When rhodium(V) fluoride (RhF5) (space group #15) is calculated with r2SCAN+rVV10, the nearest neighbours (Rh–F) is 1.83 Å.

When Ag2Cu3Cl8 (space group #2) is calculated with r2SCAN meta-GGA, the electron density of states mass is 14 m_e, the effective density of conduction states at 300 K is 1.3e+21 per cm³, the distance to the next conduction band of its spin is 0.01 eV, the hole mass is 2.1 m_e, the hole density of states mass is 4.1 m_e and the effective density of valence states at 300 K is 2.1e+20 per cm³.

We ran r2SCAN meta-GGA on Ca6Pd5Au (space group #71) and found that its mean Bader charge (Ca) is 1.34 e, its mean Bader charge (Pd) is -1.35 e and its mean Bader charge (Au) is -1.33 e.

We ran r2SCAN meta-GGA on AgCuS4 (space group #13) and found that its elastic constant (C46) is -5.1 GPa.

When LiBeAs (space group #129) is calculated with r2SCAN meta-GGA, the mean Bader basin volume (Li) is 3.7 Å³, the mean Bader basin volume (Be) is 2.6 Å³ and the mean Bader basin volume (As) is 37.0 Å³.

We ran HSE06 hybrid DFT on Ba3Zr2S7 (space group #65) and found that its calculated band gap is 1.15 eV. Measurements on Ba3Zr2S7 (P42/mnm) find a band gap of 1.28 eV (single crystal, 295 K, photoluminescence peak).

We ran r2SCAN meta-GGA on CuAg2Zn6 (space group #65) and found that its plasma frequency is 7.50 eV, its rms Fermi velocity is 11.0 ×10⁵ m/s, its resistivity times mean free path is 10.3 ×10⁻¹⁶ Ω m², its lowest plasma frequency is 7.03 eV, its highest plasma frequency is 7.89 eV and its resistivity times mean free path along best axis is 9.61 ×10⁻¹⁶ Ω m².

We ran r2SCAN meta-GGA on Ce2HfVN5 (space group Cmc21) and found that its volume is 12.8 Å³ per atom.